Task: estimate the GGA-PBE result for CdZnTe2 (P-4m2, no. 115) (remark: doubtful: the cell may not be fully relaxed).
Answer: volume 32.8 Å³ per atom

Q: What does PET-OMat-S (machine-learned potential) give for Ga5AlN6 (R3) (-1% uniaxial strain along [0001])?
A: The volume is 11.5 Å³ per atom.

Task: estimate the vdW-DF-C09 result for Li3SnC2 (Imm2, no. 44).
Answer: volume 17.1 Å³ per atom

Q: What does MACE-MPA-0 (machine-learned potential) give for MoW2S9 (Cmmm, no. 65) (under 1 GPa)?
A: The volume is 26.3 Å³ per atom.

Task: estimate the PET-OMAD-S+D3(BJ) (machine-learned potential) result for RbInZr2O6 (I-42m, no. 121) (under 4 GPa).
Answer: volume 12.7 Å³ per atom

Task: estimate the MACE-MPA-0 (machine-learned potential) result for TaSbO5 (I4mm, no. 107).
Answer: volume 19.0 Å³ per atom

Q: What does r2SCAN meta-GGA give for HZO (P-4m2, no. 115)?
A: The volume is 11.1 Å³ per atom.

Q: What does PET-OMat-S (machine-learned potential) give for Cu3PAs (Pmm2, no. 25)?
A: The volume is 16.4 Å³ per atom.

Task: estimate the GFN1-xTB (tight binding) result for AlGaP2 (P-4m2, no. 115).
Answer: volume 21.9 Å³ per atom

Task: estimate the GGA-PBEsol result for ZrSi5N8 (F-43m).
Answer: volume 9.2 Å³ per atom

Task: estimate the vdW-DF-C09 result for Al4Se3S (P3m1).
Answer: volume 24.1 Å³ per atom

Task: estimate the Tersoff (force field) result for SiGe7 (P-43m, no. 215) ((110) in-plane biaxial strain of +1%).
Answer: volume 22.6 Å³ per atom

Task: estimate the r2SCAN meta-GGA result for Ca4SeTe3 (P-4m2, no. 115).
Answer: volume 37.8 Å³ per atom

Task: estimate the GGA-PBE result for HfVSe4 (P4/mmm).
Answer: volume 21.9 Å³ per atom

Task: estimate the r2SCAN meta-GGA result for PbSi5Ge4C2 (Cm, no. 8) ((001) in-plane biaxial strain of +1.5%).
Answer: volume 19.1 Å³ per atom

Task: estimate the MACE-MPA-0 (machine-learned potential) result for GeSi3O8 (P321, no. 150) (P321 ordered phase, 50% dissimilar pairs).
Answer: volume 16.8 Å³ per atom

Task: estimate the DFT-LDA result for Ca2SnGeF8 (P4mm, no. 99) (under 4 GPa).
Answer: volume 12.2 Å³ per atom

Task: estimate the GGA-PBEsol result for GaAlB3N5 (R3m).
Answer: volume 7.8 Å³ per atom

Task: estimate the DFT-LDA result for cubic lead hafnate.
Answer: volume 13.6 Å³ per atom
Measurements on PbHfO3 (Pbam) find a volume of 13.97 Å³/atom (diffraction).

Q: What does optB88-vdW give for silver(I) iodide-IV?
A: The volume is 31.7 Å³ per atom.
Measurements on AgI (P6mm) find a volume of 34.45 Å³/atom (diffraction).

Q: What does r2SCAN meta-GGA give for Be5Sc (P6/mmm, no. 191)?
A: The volume is 10.4 Å³ per atom.

Task: estimate the SevenNet-l3i5 (machine-learned potential) result for AgFeMn2O6 (R3, no. 146).
Answer: volume 10.9 Å³ per atom

Q: What does GGA-PBEsol give for MgZn3Te4 (I-42m, no. 121)?
A: The volume is 29.2 Å³ per atom.

Q: What does PET-OMat-S (machine-learned potential) give for VMnAs (P4/nmm, no. 129)?
A: The volume is 14.2 Å³ per atom.
Experiment gives VMnAs (P4/nmm) a volume of 14.97 Å³/atom (diffraction).

Q: What does EAM (force field) give for AgCu2Al (Imm2, no. 44) (-0.8% [001] uniaxial strain)?
A: The volume is 14.7 Å³ per atom.

Task: estimate the DFT-LDA result for AgBiO2 (C2/m, no. 12) (-1.2% [001] uniaxial strain).
Answer: volume 17.4 Å³ per atom

Q: What does MACE-MPA-0 (machine-learned potential) give for CsInSe (Cmcm, no. 63)?
A: The volume is 45.6 Å³ per atom.

Task: estimate the PET-OMat-S (machine-learned potential) result for Sr2MgReO6 (Fm-3m, no. 225) (under 5 GPa).
Answer: volume 12.2 Å³ per atom
When Sr2MgReO6 (I4/mmm) at ambient pressure is measured, the volume is 12.30 Å³/atom (diffraction).

Q: What does GGA-PBEsol give for SrC2N2S2 (C2/c, no. 15) (-2.4% [010] uniaxial strain)?
A: The volume is 18.4 Å³ per atom.
Experiment gives unstrained SrC2N2S2 (C2/c) a volume of 19.12 Å³/atom (diffraction).

Task: estimate the GGA-PBEsol result for Pt2GeSi (Pmn21) (at 20 GPa).
Answer: volume 14.2 Å³ per atom

Task: estimate the SevenNet-0 (machine-learned potential) result for Sn8S2Se3Te3 (Pmm2).
Answer: volume 29.9 Å³ per atom

Q: What does GGA-PBEsol give for boron arsenate (P21, no. 4) (under 15 GPa)?
A: The volume is 9.8 Å³ per atom.
In the lab, BAsO4 (P3121) at ambient pressure shows a volume of 10.25 Å³/atom (diffraction).